rhombohedral caesium hexafluoroarsenate [R-3]
functional: PET-OMAD-S (machine-learned potential)
remark: without LO-TO splitting
highest-frequency Γ mode without LO–TO splitting: 662 1/cm

orthorhombic NbSi4Ti2Zr [Pmm2]
functional: PET-OMat-S (machine-learned potential)
remark: without LO-TO splitting
highest-frequency Γ mode without LO–TO splitting: 387 1/cm

cubic Cu3Hg3P4 [P-43m]
functional: PET-OMAD-S (machine-learned potential)
remark: without LO-TO splitting
highest-frequency Γ mode without LO–TO splitting: 267 1/cm

hcp nickel [P63/mmc], (0001) biaxial strain, ε = +1.5%
functional: PET-OMat-S (machine-learned potential)
remark: without LO-TO splitting
highest-frequency Γ mode without LO–TO splitting: 290 1/cm

rhombohedral Bi2MgSn [R3m]
functional: PET-MAD-S 1.6 (machine-learned potential)
remark: without LO-TO splitting
highest-frequency Γ mode without LO–TO splitting: 269 1/cm

AuTa [P4/mmm]
functional: CHGNet 0.3.0 (machine-learned potential)
remark: without LO-TO splitting
highest-frequency Γ mode without LO–TO splitting: 118 1/cm

rhombohedral scandium sesquiselenide [R-3m]
functional: PBE+D3(BJ)
remark: without LO-TO splitting
highest-frequency Γ mode without LO–TO splitting: 293 1/cm

monoclinic GeNiPtSi [Pm]
functional: PET-OMat-S (machine-learned potential)
remark: without LO-TO splitting
highest-frequency Γ mode without LO–TO splitting: 375 1/cm

Ag2CuAl [P4/mmm], at 8 GPa
functional: DFT-PBEsol
remark: without LO-TO splitting
highest-frequency Γ mode without LO–TO splitting: 289 1/cm

tetragonal nickel disilicide [P4/mmm]
functional: DFT-PBEsol
remark: without LO-TO splitting
highest-frequency Γ mode without LO–TO splitting: 476 1/cm

rhombohedral Ag2Li7N3 [R-3m]
functional: MACE-MPA-0+D3(BJ) (machine-learned potential)
remark: without LO-TO splitting
highest-frequency Γ mode without LO–TO splitting: 744 1/cm

monoclinic Ge4Se7Sn3 [C2/m]
functional: PET-OMat-S (machine-learned potential)
remark: without LO-TO splitting
highest-frequency Γ mode without LO–TO splitting: 162 1/cm

indium monoantimonide-I, (001) biaxial strain, ε = +1.5%
functional: DFT-r2SCAN
remark: without LO-TO splitting
highest-frequency Γ mode without LO–TO splitting: 171 1/cm
expt.: unstrained InSb (F-43m): highest zone-centre phonon = 179.5 cm⁻¹ (300 K, THz-TDS and far-FTIR reflectivity)

hexagonal zirconium(III) nitride [P63/mmc], (0001) biaxial strain, ε = -1.5%
functional: PET-OMat-S (machine-learned potential)
remark: without LO-TO splitting
highest-frequency Γ mode without LO–TO splitting: 626 1/cm

hcp elemental iron, [11-20] axis strained by +3%, remaining dimensions unchanged
functional: EAM (force field)
remark: without LO-TO splitting
highest-frequency Γ mode without LO–TO splitting: 203 1/cm

rhombohedral MoN2Zr [R-3m]
functional: MACE-MPA-0 (machine-learned potential)
remark: without LO-TO splitting
highest-frequency Γ mode without LO–TO splitting: 430 1/cm